Simulation summary

Q: What does DFT-HSE06 give for the (0001) surface of 2H-VS2 (space group P63/mmc) (ending in S over V, from the bulk band edges)?
A: The ionization energy is 6.45 eV.

Q: What does DFT-r2SCAN give for the (10-11) surface of La3Pd4 (space group R-3) (ending in half a plane of Pd over Pd and La)?
A: The mean of the two principal surface stresses (tension positive) is 0.7 N/m.

Q: What does DFT-r2SCAN give for Ga2Si2O7 (space group P21/c)?
A: The ΔEf is -2.56 eV atom⁻¹.

Q: What does DD-RSH-CAM give for a Se-for-Sb substitution (Se_Sb) in TaRuSb (space group F-43m) (remark: further charges may be stable)?
A: The (0/+1) level relative to the valence band maximum is 1.11 eV and the (0/+1) level's depth below the conduction band minimum is 0.00 eV.

Task: estimate the r²SCAN with HSE06 band edges result for Zn vacancy in Mg2ZnSeS2 (space group Cmc21).
Answer: ZPL position for electron capture by a center of charge -1 2.09 eV, reorganization energy for electron capture by the q = -1 defect 0.41 eV, mean energy of the phonons coupled to electron capture by a center of charge -1 34 meV, lower bound on the Huang–Rhys factor S for electron capture in charge state -1 12.1, classical ΔEb for nonradiative electron capture at charge -1 1.73 eV and photoluminescence peak energy for radiative recombination of a conduction-band electron with the defect in charge state -1 1.68 eV

Task: estimate the DFT-r2SCAN result for Na2CO3(001) (space group C2/m) (terminated by half a layer of Na, with O beneath, from the bulk band edges).
Answer: ionization energy 4.04 eV

In the lab, Sr3Ge2N2 (P21/m) shows a volume of 22.34 Å³/atom (diffraction).
Task: estimate the DFT-r2SCAN result for Sr3Ge2N2 (space group P2_1/m).
Answer: volume 22.3 A^3/atom

Task: estimate the r²SCAN+rVV10 with HSE06 band edges result for a S-for-O substitution (S_O) in ε-MoO3 (position 2e, fractional coordinates 0.6, 0.25, 0.18, with the crystal's decomposition phases as atomic reservoirs).
Answer: formation energy with the Fermi level at midgap 3.18 eV

Task: estimate the DFT-r2SCAN result for a dilute solid solution of nickel in W7Mo (space group Im-3m) (remark: it replaces Mo).
Answer: dissolution enthalpy under solute-saturated conditions 1.30 eV and volume change ΔV -3.9 Å³ per solute atom

Q: What does r²SCAN+U give for SrCo4O8(001) (space group C2/m) (terminated by half a layer of Sr, with 4 O beneath)?
A: The offset of the empty surface band minimum below the bulk CBM is 0.18 eV and the mean of the two principal surface stresses (tension positive) is -0.4 N/m.

Task: estimate the r²SCAN+U result for FeVO4·H2O(010) (space group P-1) (terminated by H (out of OH), with O, H, O (out of OH) and Fe beneath, from the bulk band edges).
Answer: ionization energy 7.00 eV

Task: estimate the DFT-HSE06 result for an In monovacancy (V_In) in InGeSe (space group R-3m) (remark: further charges may be stable).
Answer: (−1/0) level relative to the valence band maximum 0.02 eV and (−1/0) level's depth below the conduction band minimum 0.72 eV

Q: What does r²SCAN with HSE06 band edges give for a Sm-for-Bi substitution (Sm_Bi) in kyawthuite (BiSbO4) (remark: further charges may be stable; 4f levels left out)?
A: The (−2/0) level relative to the valence band maximum is 4.20 eV and the (−2/0) level's depth below the conduction band minimum is 0.10 eV.

Task: estimate the DFT-HSE06 result for S on N's site next to interstitial H in BN (space group F-43m) (remark: S_N–H_i(+2) is lower with its parts further apart).
Answer: spin magnetic moment in the +2 charge state 0 Bohr magnetons

Q: What does r²SCAN+rVV10 with HSE06 band edges give for an I monovacancy (V_I) in K3OI (space group Pm-3m) (Δμ at the growth limit of lowest defect ΔHf)?
A: The formation energy with the Fermi level at midgap is 0.43 eV.

Q: What does r²SCAN with HSE06 band edges give for P on C's site in rhombohedral B4C (space group R-3m) (site 3a at 0 0 0)?
A: The (0/+1) level relative to the valence band maximum is 1.54 eV and the (0/+1) level's depth below the conduction band minimum is 0.99 eV.

Q: What does DFT-r2SCAN give for the Cl–Cl complex (Cl_S–Cl_S) in zinc blende ZnS?
A: The E_rel (lowest found at r = 5.39 Å, q = +2, zero at the nearest pair) is -0.12 eV.

Task: estimate the r²SCAN+rVV10 result for the (110) surface of CuHg2AlTe4 (space group Pmn21) (ending in CuTe over HgTe).
Answer: surface energy per unit area 0.27 J/m^2

Task: estimate the DFT-r2SCAN result for tau-MnAl(101) (MnAl-terminated, with MnAl beneath).
Answer: perpendicular relaxation of the outermost aluminum atoms away from the slab's central plane 0.12 angstrom and perpendicular relaxation of the outermost manganese atoms away from the slab's central plane 0.02 angstrom

Task: estimate the r²SCAN+rVV10 with HSE06 band edges result for a Zn monovacancy (V_Zn) in Sr2ZnP2 (space group Cmc2_1).
Answer: ZPL position for electron capture by a center of charge +2 1.17 eV, reorganization energy for electron capture by the q = +2 defect 0.32 eV, mean energy of the phonons coupled to electron capture by a center of charge +2 20 meV, lower bound on the Huang–Rhys factor S for electron capture in charge state +2 16.0, classical ΔEb for nonradiative electron capture at charge +2 0.56 eV and photoluminescence peak energy for radiative recombination of a conduction-band electron with the defect in charge state +2 0.85 eV

As measured, Sr2FeMoO6 (I4/m) has a saturation moment per atom of 0.325 μB (tetragonal double perovskite, 100 K, 11.69% Fe/Mo antisite defects).
Task: estimate the DFT-r2SCAN result for tetragonal Sr2FeMoO6 (space group I4/m).
Answer: magnetic moment 0.40 μ_B/atom

Q: What does r²SCAN+rVV10 with HSE06 band edges give for a vanadium-for-Bi substitution in Bi2Se2S (space group R3m) (Wyckoff position 3a (0, 0, 0.2))?
A: The no. of unpaired e⁻ (charge +2) is 0.00, the no. of unpaired e⁻ (charge +1) is 1, the no. of unpaired e⁻ (charge 0) is 2 and the no. of unpaired e⁻ (charge -1) is 3.

Q: What does r²SCAN+U give for NaCr3O8(112) (space group C2/m) (O-terminated, with O beneath, from the bulk band edges)?
A: The ionization energy is 7.51 eV.

Q: What does DFT-r2SCAN give for A15 Mo3Ge(100) (terminated by half a layer of Mo, with Mo2Ge beneath)?
A: The surface energy per unit area is 2.48 J/m^2.